Calculated properties

Formula	Space group	System	Functional	Remark	Result	experiment
RhPt2Ni	No. 156	-	DFT-LDA	-	magnetization M 0.5 μB/atom	-
In2GaAl3P6	No. 8	-1% axial strain in the [010] direction	DFT (PBEsol)	-	strain energy 0.782 meV per atom; axial stress under uniaxial loading (tensile positive) -1.124 GPa	-
2H-molybdenum(IV) telluride	-	+2% axial strain in the [11-20] direction	r²SCAN+rVV10	-	strain energy 3.416 meV per atom; axial stress under uniaxial loading (tensile positive) 2.151 GPa	-
NbSiC2	P63mc	-	optB88-vdW	-	c33 339.8 GPa; c44 64.34 GPa	-
RuCo3Si8	No. 12	at p = 3 GPa	DFT (PBE)	-	V/N 13 Å^3/atom	-
Al4HfZrC5	No. 160	-1% (0001) biaxial strain	r2SCAN meta-GGA	-	N(E) within ~0.4 eV of E_F 0.147 states/eV per atom; strain energy 3.855 meV per atom; average in-plane stress (σ_xx + σ_yy)/2 (tensile > 0) -5.216 GPa	-
TiTaRu2	No. 123	+1% (001) biaxial strain	DFT (PBEsol)	doubtful: the average over energy may be far from the value at the Fermi level itself, and can even change the other way	N(E) within ~0.2 eV of E_F 0.800 states/eV per atom	-
Pb2SSe	No. 2	C2/m-type ordering	LAK	-	theoretical band-gap energy 0.9 eV	PbS0.5Se0.5 (alloy, Fm-3m): band gap = 0.33 eV (300 K)
TiMoCN	R3m	-	DFT-LDA	-	N(E) within ~0.2 eV of E_F 0.381 states/eV per atom; mean Fermi velocity ⟨v_F⟩ 5.368 10⁵ m/s	-
CaCd2ZnO4	Pm	Pm order with 62% unlike pairs	MACE-MPA-0 (machine-learned potential)	-	V/N 16 Å^3/atom	-
BaNbS3	No. 194	-	r²SCAN+D3(BJ)-ATM	-	N(E) within ~0.2 eV of E_F 0.277 states/eV per atom	-
Fe3Mn6GeSi2	No. 164	-2.25% equibiaxial strain in (0001), other strain components zero	LAK	-	magnetization M 1.8 μB/atom	-
GeSnS4	-	isolated sheet, keeping the GeSnSe4 lattice	DFT (PBEsol)	-	electron affinity χ 5.8 eV	-
spinel tritin tetranitride	No. 227	-	SCAN	doubtful: it includes the strain energy of another functional's geometry	E_form 0.1 eV/atom	-
Na5MnO5	No. 15	spin polarization neglected	PBE+U	-	theoretical minimum direct band gap 0.494 eV	-
In6GaSbAs6	No. 160	-	PET-OMat-S (machine-learned potential)	-	E_form -0.2 eV/atom	-